C₃Si₅ (space group R3m), (11-20) surface, t_film = 6.4 Å by WC => workfunction 4.68 eV
Nb (niobium metal), (110) surface, t_film = 14.0 Å by GGA-PBE => workfunction 4.52 eV; vs experimental value: work function 4.96 eV (single crystal, (110) face, Kelvin probe force spectroscopy)
Bi₂S₃ (bismuth(III) sulfide), P replacing S (3-fold site) in a sheet, 4.76% P-doped by GGA-PBEsol (remark: doubtful) => workfunction 6.24 eV
graphite (C) (space group P63/mmc), sheet, 2 layers by GGA-PBEsol (remark: doubtful) => workfunction 4.37 eV; vs experimental value: C (graphene, P63/mmc): work function 4.34 eV (monolayer, film)
InCr₂ (space group I4/mmm), (110) surface, t_film = 8.5 Å by r2SCAN+rVV10 => workfunction 4.81 eV
Au, (111) film, about 7 Å thick, with Cu for the outermost Au by RPBE => workfunction 4.43 eV
Ga₂TeS (space group R3m), 2D form, number of layers: 2 by LDA+SOC (remark: doubtful) => workfunction 5.35 eV
CdZn (space group P-6m2), (11-20) surface, 5.8 Å film by revPBE => workfunction 3.40 eV